Simulation summary

compound; space group; system; experimental value; method; remark; result
BaSrMn2O6; P-6m2; spins ferromagnetic; -; MS2; -; largest spin moment on one atom 2.643 μB
hexagonal TaNbC₂; #187; -; -; WC; -; "density of states within about 0.2 eV of the Fermi level 0.441 states/eV per atom; mean Fermi velocity 6.025 10⁵ m/s"
trigonal Cd₆SSe₂Te₃; #156; -; -; Stillinger-Weber (force field); without LO-TO splitting; top optical phonon 341 cm⁻¹
MgMnOS; Cm; -; -; B3LYP; -; net moment 0.00 μB per atom
orthorhombic SbInS₂Te; #44; -; -; PET-OMat-S (machine-learned potential); -; volume 35.6 Å³ per atom
ScCrH2; Pmmm; -1% uniaxial strain along [001]; -; r²SCAN; -; net moment 0.59 μB per atom
trigonal ZrSnS₂Se₂; #156; uniaxial strain ∥ [11̄00]: +1%; -; HSE06@PBE; -; calculated band gap 1.27 eV
InGaAlP3; Cm; -; -; GGA-PBE; -; "density 3.727 g/cm³; mean distance to the nearest neighbour 2.412 Å; lattice constant a 14.79 Å; lattice constant b 3.987 Å; lattice constant c 9.558 Å; β of the conventional cell 105.7 °"
Ga4AlSb5; I-4; -; -; GGA-PBEsol; -; volume 28.7 Å³ per atom
YCI; -; two-dimensional crystal, uniaxially strained in-plane by +1.5%, normal to a shortest lattice vector; -; DFT-LDA; -; work function 4.69 eV
MnCoGe; P63/mmc; -2% biaxial strain in the (0001) plane; -; GGA-PBEsol; -; volume 11.4 Å³ per atom
orthorhombic VO₂; #61; -; VO2 (monoclinic, P21/c): density = 4.65 g/cm³ (X-ray density); GGA-PBEsol; -; "density 4.599 g/cm³; mean distance to the nearest neighbour 1.830 Å; lattice constant a 5.050 Å; lattice constant b 8.927 Å; lattice constant c 5.314 Å; mean distance from the V site to its 6 nearest neighbours 1.917 Å"
orthorhombic Pd₃Ag₃Sn₂; #25; -; -; GGA-PBE; -; volume 17.7 Å³ per atom
Ge2VO4; P42/mbc; -; -; r²SCAN; -; largest spin moment on one atom 1.060 μB
monoclinic Zn₂As₃I; #15; uniaxial strain ∥ [010]: +1.5%; -; GGA-PBE; -; "lattice constant a 8.044 Å; lattice constant b 9.511 Å; lattice constant c 7.787 Å; density 5.460 g/cm³; mean distance to the nearest neighbour 2.538 Å; shortest distance from As to its first shell of neighbours 2.459 Å"
hexagonal W₂TaMoP₄; #187; -; -; GGA-PBE; -; calculated band gap 0.00 eV
orthorhombic Na₂CoGeO₄; #31; FM spin arrangement; -; GGA-PBEsol; -; "lattice constant a 6.383 Å; lattice constant b 6.226 Å; lattice constant c 5.372 Å; density 3.757 g/cm³; mean distance to the nearest neighbour 1.921 Å"
MgCdCl4; -; sheet, -0.75% biaxial strain in its plane; -; r²SCAN+D3(BJ); -; calculated band gap 5.10 eV
orthorhombic Nb₂WCrN₄; #25; -; -; LAK; doubtful: it includes the strain energy of another functional's geometry; energy relative to the Fmm2 order 28.93 meV/atom
trigonal WSnS₃Se; #156; -; -; vdW-DF-cx; -; density of states within about 0.2 eV of the Fermi level 0.282 states/eV per atom
LuNi2P2C; I4/mmm; -; -; PW91; -; density of states within about 0.2 eV of the Fermi level 0.508 states/eV per atom
Sc2InGaO6; P-3m1; +1% biaxial strain in the (0001) plane; -; DFT-LDA; -; "energy relative to the unstrained cell 2.963 meV/atom; mean in-plane stress, positive in tension 4.128 GPa"
cubic Al₂Mn; #225; -; -; PET-OMat-S (machine-learned potential); -; bulk modulus 87 GPa
WNi2Al; Fm-3m; at 12 GPa; -; EAM (force field); without LO-TO splitting; top optical phonon 319 cm⁻¹
rhombohedral HgB₂ZrO₆; #148; -; -; GGA-PBE; -; hole mass (harmonic mean over directions) 1.099 m_e
tetragonal CsAg₂In₂As₃; #115; ε_biax = +0.75% in the (001) plane; -; SevenNet-0 (machine-learned potential); -; volume 28.3 Å³ per atom
trigonal Ge₂Sc₂Te₅; #164; -; -; DFT-LDA; -; calculated band gap 0.69 eV
4H-ZnS; -; relaxed from P63mc; band gap = 3.85 eV (4H); B3LYP; -; calculated band gap 3.81 eV
trigonal InGa₃Te₄; #156; -; -; DFT-LDA; doubtful: it includes the strain energy of another functional's geometry; energy of formation -0.31 eV per atom
orthorhombic Ag₅CuSn₂; #25; uniaxial strain ∥ [100]: -1.5%; -; GGA-PBEsol; doubtful; energy relative to the unstrained cell 1.506 meV/atom
SiO2; I41/amd; at 9 GPa; SiO2 (P3221) at ambient pressure: volume = 12.54 Å³/atom (diffraction); non-SCC DFTB (tight binding); -; volume 8.0 Å³ per atom
hexagonal WMo₂TiSe₈; #187; -; -; PBE+D3(BJ); -; "density 7.303 g/cm³; mean distance to the nearest neighbour 2.533 Å; lattice constant a 3.314 Å; lattice constant c 25.23 Å; mean distance from the Ti site to its 6 nearest neighbours 2.528 Å"